Calculated properties

* Hf2CoNi3Si4 (space group C222): r²SCAN+rVV10 magnetic moment per atom 0.1 μB per atom
* α-MnTe (space group P63/mmc): revTPSS magnetic moment per atom 0.0 μB per atom
* orthorhombic CrVO4, ε_[001] = -0.5%, uniaxial: PW91 magnetic moment per atom 0.5 μB per atom
* Hf2WTiO8 (space group Pm), -2.4% biaxial strain in the (001) plane, other dimensions held: PW91 magnetic moment per atom 0.0 μB per atom
* Mg3NiSi2O8 (space group Pmc21): PBE+U magnetic moment per atom 0.1 μB per atom
* CoPt2Ni (space group R3m): rSCAN magnetic moment per atom 0.8 μB per atom
* MnZnO2 (space group P3m1): TPSS (remark: not the ground state) magnetic moment per atom 1.2 μB per atom
* CoCu (space group P-6m2): WC magnetic moment per atom 0.8 μB per atom
* FeRhGe (space group P-62m), sheared by +6.75% between the [11-20] and [1-100] axes: DFT (PBEsol) magnetic moment per atom 0.9 μB per atom
* SrCr2F8 (space group C2/m): r2SCAN meta-GGA magnetic moment per atom 0.0 μB per atom
* VPt3Se8 (space group P-3m1): DFT (PBE) magnetic moment per atom 0.1 μB per atom
* La3Mn5ZrO14 (space group P321): r2SCAN meta-GGA magnetic moment per atom 0.9 μB per atom
* CrSbS3, freestanding sheet, strained +2.4% along both in-plane axes: DFT-LDA magnetic moment per atom 0.6 μB per atom
* Fe5B2Si (space group I4/mcm), -2.4% equibiaxial strain in (001), other strain components zero: DFT-LDA magnetic moment per atom 0.9 μB per atom; vs experiment: unstrained Fe5B2Si (tetragonal Cr5B3-type, I4/mcm): saturation moment per atom 1.169 μB (powder, 10 K, M(H) magnetisation)
* MnFeCoPd (space group P4mm): vdW-DF2 magnetic moment per atom 0.0 μB per atom
* rutile-type FeF2, +2% equibiaxial strain in (001), other strain components zero: rSCAN magnetic moment per atom 0.0 μB per atom; vs experiment: FeF2 (amorphous): saturation moment per atom 1.3 μB (film, approximate; saturated at high field, below 21 K, magnetization)